{"formula": "SrN6", "sg": "Fddd", "xc": "PET-OMat-S (machine-learned potential)", "shear modulus (Hill average) [GPa]": 16.85, "Young's modulus (Hill average) [GPa]": 43.77, "Poisson's ratio (Hill average)": 0.299, "longitudinal speed of sound in a polycrystal [km/s]": 4.747, "transverse speed of sound in a polycrystal [km/s]": 2.542, "elastic Debye temperature [K]": 338.2}
{"formula": "C6Br4F8N2O6", "sg": "P-1", "xc": "rVV10", "lowest optical phonon at the zone centre (negative if imaginary) [cm⁻¹]": 13.64}
{"formula": "Ta5Ga6", "sg": "#65", "case": "under 20 GPa pressure", "xc": "N12", "volume [Å³ per atom]": 14.5}
{"formula": "CaFeSb2O6", "sg": "#146", "xc": "PBEsol", "remark": "doubtful: the gap is so narrow that the bands may be crossed or inverted", "computed band gap [eV]": 0.12}
{"formula": "C28H16S2", "sg": "#14", "case": "under 3 GPa pressure", "xc": "rVV10", "computed smallest direct gap [eV]": 1.874}
{"formula": "GeSb2S4", "sg": "#119", "xc": "HSE06", "remark": "doubtful: it includes the strain energy of another functional's geometry", "energy of formation [eV per atom]": -0.08}
{"formula": "CrB-type WB", "lab value": "WB (I41/amd): volume 10.27 Å³/atom (diffraction)", "xc": "N12", "volume [Å³ per atom]": 10.5}
{"formula": "BiTe", "sg": "#225", "xc": "rev-vdW-DF2", "remark": "doubtful", "mean Fermi velocity [10⁵ m/s]": 11.77}
{"formula": "MgZn4Se2Te3", "sg": "#160", "xc": "MACE-MPA-0 (machine-learned potential)", "shear modulus (Hill average) [GPa]": 18.70, "Young's modulus (Hill average) [GPa]": 49.28, "elastic constant C11 [GPa]": 74.93, "elastic constant C12 [GPa]": 32.02, "elastic constant C13 [GPa]": 26.53, "elastic constant C33 [GPa]": 86.07}
{"formula": "Fe3Co6Ni2Pd4", "sg": "Cm", "case": "Cm order with 33% unlike pairs", "xc": "r2SCAN", "net moment [μB per atom]": 1.49}
{"formula": "Cd2SnS3", "sg": "#164", "xc": "BEEF-vdW", "volume [Å³ per atom]": 22.7}
{"formula": "KBiSTe", "sg": "#8", "xc": "HSE06", "volume [Å³ per atom]": 33.6}